Calculated properties

When GaAlPSb in R3m is calculated with HSE06, the calculated band gap is 0.98 eV.
When Cu2Ag5 in C2/m (on the lattice of Pt2Ag5) is calculated with r2SCAN, the calculated band gap is 0.00 eV.
We ran HSE06 on Cu3TaTe4 in P-43m and found that its calculated band gap is 1.81 eV.
When intermetallic MgHfPtZn in F-43m (biaxially strained by +0.75% in the (001) plane) is calculated with r2SCAN, the calculated band gap is 0.00 eV.
We ran r2SCAN+D4 on AgAlSiS4 in I-4 and found that its calculated band gap is 3.35 eV.
When Cu2O in Pn-3m (+3% uniaxial strain along [110], other dimensions held) is calculated with rev-vdW-DF2, the calculated band gap is 0.52 eV. In experiments on unstrained Cu2O (Pn-3m), the band gap is 2.17 eV (0 K).
We ran HISS on intermetallic LaAuGa in Imm2 and found that its calculated band gap is 0.00 eV.
When In3GaP3As in Pm (biaxially strained by -0.75% in the (001) plane) is calculated with TM, the calculated band gap is 0.71 eV.
We ran sX-LDA on magnesium tungsten oxide in Cmcm and found that its calculated band gap is 5.94 eV. Measurements on MgWO4 (wolframite, monoclinic, P2/c) find a band gap of 4.06 eV.
When ordered WSe1.5Te0.5 in P3m1 (biaxially strained by -1.5% in the (0001) plane) is calculated with r2SCAN+rVV10, the calculated band gap is 1.05 eV.
We ran r2SCAN+rVV10 on ScCo2Ag in P4/mmm and found that its calculated band gap is 0.00 eV.
We ran r2SCAN+rVV10 on C3S in P-43m and found that its calculated band gap is 3.92 eV.
We ran AM05 on MnFe2Si in Fm-3m (-1.5% uniaxial strain along [001]) and found that its calculated band gap is 0.00 eV.
When PbGe9 in Cm is calculated with GFN1-xTB (tight binding), the calculated band gap is 0.00 eV.
We ran HSE06 on MgSnZn2Te4 (magnesium tin zinc telluride) in C2/m and found that its calculated band gap is 0.00 eV.
We ran revTPSS on Sr6HfO8 in Fm-3m and found that its calculated band gap is 3.84 eV.
When NaIn3P2Te2 in P-4m2 (biaxially strained by -3% in the (001) plane) is calculated with HISS, the calculated band gap is 1.43 eV.
We ran LDA on CdZn5Te6 (cadmium zinc telluride) in R3m and found that its calculated band gap is 0.82 eV.
We ran HISS on Zn2Si (zinc silicide) in R-3m and found that its calculated band gap is 0.00 eV.
When K2AuBr4 (potassium gold bromide) in P4/mmm is calculated with HSE06 (remark: doubtful: a missing or small moment may come from starting with too little spin, or none), the calculated band gap is 0.00 eV.
When Ag3Sb (silver antimonide) in Pmmn is calculated with optB88-vdW, the calculated band gap is 0.00 eV. As measured, Ag3Sb (phase not stated) has a band gap of 0 eV (metallic, no gap).
When barium diazide in Fddd is calculated with PBEsol+D3, the calculated band gap is 3.53 eV.
When Be2Zn3CdSe2Te4 in C2 (under uniaxial strain of +2% in the [100] direction, other dimensions fixed) is calculated with HSE06, the calculated band gap is 2.11 eV.
We ran HSE06 on Cs2TlTaSe4 (cesium thallium tantalum selenide) in I-42m and found that its calculated band gap is 3.17 eV.